Calculated properties

trigonal LaAlN2 [P3121] by HSE => heat of formation -1.46 eV atom⁻¹
monoclinic Cs4Hg3ZnIn2Ga2Te12 [C2/c] by r²SCAN => heat of formation -0.71 eV atom⁻¹
orthorhombic AlHTe [Pbca] by HSE06+D3 => heat of formation -0.24 eV atom⁻¹
tetragonal Na2BaO [P4/nmm] by r²SCAN => heat of formation -1.35 eV atom⁻¹
orthorhombic Lu3SnSe2 [Immm] by r²SCAN => heat of formation -1.48 eV atom⁻¹
monoclinic Sr3Bi4O9 [Cc] by HSE => heat of formation -1.73 eV atom⁻¹
tetragonal Zr4Nb4C3N5 [P4mm] by r²SCAN => heat of formation -1.35 eV atom⁻¹
trigonal LuScTe2 [P-3m1] by r²SCAN+rVV10 => heat of formation -1.34 eV atom⁻¹
orthorhombic Be2PN3 [Cmc21] by HSE => heat of formation -1.10 eV atom⁻¹
hexagonal Sc2TaMnC4 [P63/mmc] by r²SCAN => heat of formation -0.63 eV atom⁻¹
monoclinic Bi7Ga2O11 [Cc] by r²SCAN+rVV10 => heat of formation -1.35 eV atom⁻¹
orthorhombic MgNiTiO(PO4)2 [Pnma] by r²SCAN+U => heat of formation -2.63 eV atom⁻¹
tetragonal Au2InAlTe4 [I-4] by r²SCAN => heat of formation -0.32 eV atom⁻¹
pyrite-type NiP2 by r²SCAN => heat of formation -0.43 eV atom⁻¹ [measured: NiP2 (C2/c): formation enthalpy -129 kJ/mol (powder, thermochemical tables)]
rhombohedral K2Ba4Zn5Sn29 [R3] by r²SCAN+rVV10 => heat of formation -0.29 eV atom⁻¹
hexagonal Mg2SbN [P63/mmc] by r²SCAN => heat of formation -0.67 eV atom⁻¹